Computed values

r2SCAN run on Sn3Ag12Sb (Pmm2, no. 25), Mg_Ag (site 3 of 8), doped with 4.17% magnesium finished: lattice constant a = 4.801 Å, lattice constant b = 6.048 Å, lattice constant c = 10.50 Å, mean distance from the doped site to its 12 nearest neighbours = 2.998 Å, change in volume per atom = 0.322 %
PBEsol run on ZnMg2O3(001) surface (C2/m, no. 12), 17.0 Å thick film finished: mean distance to the nearest neighbour = 2.060 Å, distance between the film's outermost nuclei = 16.03 Å, shortest distance between two atoms = 1.957 Å
PBEsol run on antifluorite Be2B finished: density of states within about 0.4 eV of the Fermi level = 0.248 states/eV per atom
HSE06@PBE run on PbSrF4(11-20) surface (R-3m, no. 166), 8.4 Å thick film finished: electron affinity = 1.2 eV
EAM (force field) run on Ag(0001) surface (R-3m, no. 166), 14.2 Å thick film finished: surface energy = 0.6 J/m2; vs measured: Ag (Fm-3m): mean surface energy 1.14 J/m² (crystal-vapour)
r²SCAN+D3(BJ) run on PbMgLi2(0001) surface (P63/mmc, no. 194), 17.3 Å thick film (remark: doubtful: the k-mesh, or the interpolation on it, may be too coarse) finished: work function = 2.9 eV
PBE+D3 run on Al2GaN3(11-20) surface (P3m1, no. 156), 7.8 Å thick film finished: ionization energy = 5.5 eV
PW91 run on PtSSe, sheet (remark: doubtful) finished: electron affinity = 4.9 eV
PBEsol run on CsCl-type RbBr finished: theoretical band gap = 4.0 eV; vs measured: RbBr (rock salt, Fm-3m): band gap 7.2 eV (mostly low-temperature values)
optB88-vdW run on Mo2Zr (I41/amd, no. 141), Hf_Zr, doped at 1 in 8, biaxially strained by -0.8% in the (001) plane finished: density of states within about 0.4 eV of the Fermi level = 0.635 states/eV per atom
PBEsol run on Al4CuRu(11-20) surface (R-3m, no. 166), 4.1 Å thick film finished: density of states within about 0.2 eV of the Fermi level = 0.750 states/eV per atom
PET-OMat-S (machine-learned potential) run on YBaAs(100) surface (I4/mmm, no. 139), 8.9 Å thick film finished: surface energy = -0.1 J/m2
PET-OMat-S (machine-learned potential) run on TiHfN2 (P4/mmm, no. 123), Bi_Hf, substitution level 1/8 finished: substitution energy = 8.1 eV
r2SCAN run on ilmenite-type MnGeO3 (R-3, no. 148), Au_Mn, substitution level 1/8 finished: net spin moment of the cell = 4.002 μB, largest spin moment on one atom = 4.515 μB
non-SCC DFTB+LJ (tight binding) run on C (Fd-3m), (111) surface, 14.4 Å film, hydrogen-capped finished: theoretical band gap = 7.9 eV; vs measured: bulk C (diamond, Fd-3m): band gap 5.47 eV
PBEsol run on SbVTe4, sheet finished: work function = 5.0 eV
PBEsol run on IrO2 (P42/mnm, no. 136) finished: density of states within about 0.2 eV of the Fermi level = 0.487 states/eV per atom
SevenNet-l3i5+D3(BJ) (machine-learned potential) run on AlSc3YN5 (Imm2, no. 44) finished: formation energy = -1.8 eV/atom
LDA run on RhSb3(110) surface (Im-3, no. 204), 16.3 Å thick film finished: surface energy = 1.2 J/m2
PBE run on AgCuSn (I4/mmm), (001) surface, 19.2 Å film finished: mean distance to the nearest neighbour = 2.745 Å, distance between the film's outermost nuclei = 16.61 Å, shortest distance between two atoms = 2.704 Å
PBE run on NbSiAs, (100) film, about 10 Å thick, with Sn for the outermost As finished: density of states within about 0.2 eV of the Fermi level = 0.502 states/eV per atom
PBE run on CSi3 (P3m1), (11-20) surface, 5.1 Å film finished: work function = 5.1 eV
LDA run on Zr2HfN3 (P-3m1, no. 164), neutral N_i, 24-atom simulation cell finished: density of states within about 0.4 eV of the Fermi level = 0.253 states/eV per atom
PBEsol+D3 run on Zn3P2 (Ia-3, no. 206), S_P (site 1 of 2), substitution level 1/16 finished: theoretical widest gap near the Fermi level = 0.481 eV, theoretical gap between filled and empty levels = 0.000 eV; vs measured: undoped Zn3P2 (tetragonal, P42/nmc): band gap 1.5 eV (direct)